Simulation summary

1. Ag5Al3 (C2/m): DFT-r2SCAN atomic volume 16.5 Å3/atom
2. MgV4S8 (F-43m, #216), Te substitutional on S (Te_S) (4-fold site), substitution level 1/32: MACE-MPA-0+D3(BJ) (machine-learned potential) ΔE_sub 1.08 eV
3. hexagonal WO3 (P6/mmm, #191), Ag substitutional on W (Ag_W), substitution level 1/6: DFT-r2SCAN (remark: doubtful: the moment doesn't fit the electron count, so bands are partly filled on this k-mesh) total magnetization of the cell 1.222 μB, highest spin moment of any atom 0.117 μB
4. Ba5Zn3Cd3 (P-6m2, #187): DFT-r2SCAN density 5.438 g/cm^3, average nearest-neighbor distance 3.175 Å, a 6.174 Å, length of lattice vector c 11.29 Å, mean separation ⟨d⟩ between zinc and its 3 closest neighbors 2.635 Å, mean separation ⟨d⟩ between cadmium and its 3 closest neighbors 3.044 Å
5. KSmPdO3 (C2/m, #12): DFT-PBEsol net magnetic moment μ 0.83 μ_B/atom
6. MoSi2-type Ti2Pd (I4/mmm, #139), Au substitutional on Ti (Au_Ti), substitution level 1/18: DFT-r2SCAN ΔE_sub 0.45 eV
7. CaIrO3-type MgGeO3, Ta substitutional on Mg (Ta_Mg), substitution level 1/6: DFT-HSE06 (remark: doubtful: a hybrid seldom loses a moment, so this one has probably kept a false state from its start) calculated largest eigenvalue gap in the neighborhood of the Fermi level 1.471 eV, calculated energy of the lowest unoccupied state relative to the highest occupied state 0.000 eV, total magnetization of the cell 0.000 μB, highest spin moment of any atom 0.000 μB; vs experimental value: undoped MgGeO3 (Pbca): optical gap 5.68 eV (polycrystal, 295 K, diffuse reflectance)
8. TaGeSb, film, in (100) orientation,, ca. 7 Å thick, in the ordered crystal's own setting, outermost Ta sites occupied by V: DFT-r2SCAN net magnetic moment μ 0.33 μ_B/atom